compound & symmetry & case & functional & remark & result & experiment \\
\hline
cubic lanthanum dihydride & - & biaxial ε_∥ = +1%, (001) plane & DFT-PBE & - & softest optical mode frequency at q = 0 (negative if unstable) 782.0 cm⁻¹ & - \\
potassium chloride & - & - & DFT (LDA) & - & K_0 24 GPa & bulk modulus = 17 GPa (single crystal, from elastic constants) \\
β-tin & I4_1/amd, No. 141 & - & DFT (r2SCAN) & - & average volume per atom 27.6 Å³/atom & volume = 27.06 Å³/atom (298 K, diffraction) \\
CdHgSe2 & P-4m2 & - & DFT-PBE & doubtful: it includes the strain energy of another functional's geometry & enthalpy of mixing ΔH_mix from the F-43m end members HgSe and CdSe 4.449 meV/atom & - \\
indium nitride & - & biaxial ε_∥ = +1.2%, (0001) plane & WC & doubtful: the gap is so narrow that the bands may be crossed or inverted & calculated minimum direct energy gap 0.039 eV & unstrained InN (wurtzite, P63mc): band gap = 0.7 eV (298 K, approximate) \\
Pt2Ge3 & P-3m1 & - & DFT-PBEsol & - & softest optical mode frequency at q = 0 (negative if unstable) 25.94 cm⁻¹ & - \\
BeHgS2 & R3m, No. 160 & uniaxial strain ε = +1.2% along [0001] & DFT-PBEsol & - & average volume per atom 19.3 Å³/atom & - \\
HfTaCu2 & P-6m2 & - & DFT-PBEsol & - & elastic Debye temperature θ_D 231.5 K & - \\
MgO2Zn & P-4m2, No. 115 & biaxial ε_∥ = +2%, (100) plane & GW (G₀W₀@PBEsol) & - & calculated minimum direct energy gap 3.564 eV & MgO2Zn (alloy, P63mc): band gap = 4.5 eV (film) \\
2H-tin disulfide & P-3m1, No. 164 & biaxial ε_∥ = +0.5%, (0001) plane & r²SCAN0 & - & calculated minimum direct energy gap 3.418 eV & unstrained SnS2 (CdI2 type (C6), P-3m1): smallest direct gap = 2.88 eV (direct transition, optical absorption) \\
AgRh3 & Pm-3m, No. 221 & - & rSCAN & doubtful: it includes the strain energy of another functional's geometry & enthalpy of formation 0.29 eV/atom & - \\
fluorite-type SrCl2 & Fm-3m & -1.5% uniaxial strain along [111] & PET-OMat-S (machine-learned potential) & - & average volume per atom 29.0 Å³/atom & unstrained SrCl2 (Fm-3m): volume = 28.30 Å³/atom (diffraction) \\
orthorhombic BaBr2 & Pnma & - & DFT (LDA) & - & calculated minimum direct energy gap 3.895 eV & - \\
N4Nb3Zr & P-6m2, No. 187 & at the lattice parameters of Hf3ZrN4 & DFT-PBEsol & - & electron-phonon resistivity at 300 K 48.7 micro-ohm cm & - \\
rock-salt barium sulfide & Fm-3m, No. 225 & - & HSE06@PBE & - & calculated minimum direct energy gap 3.170 eV & smallest direct gap = 3.94 eV (NaCl type, single crystal, 2 K, direct gap at X point) \\
rock-salt titanium carbide & - & - & DFT-PBEsol & - & DOS within ~0.2 eV of E_F 0.150 states/eV per atom; Hill-averaged shear modulus G_H 189.1 GPa; Young's modulus E in the Hill approximation 459.5 GPa; elastic constant C11 559.1 GPa; elastic constant C12 123.5 GPa; elastic constant C44 172.1 GPa & shear modulus = 193.1 GPa, Young's modulus = 451 GPa (NaCl type, 298 K), C11 = 500 GPa (cubic, single crystal, 298 K), C12 = 113 GPa (NaCl structure), C44 = 178 GPa (halite, single crystal) \\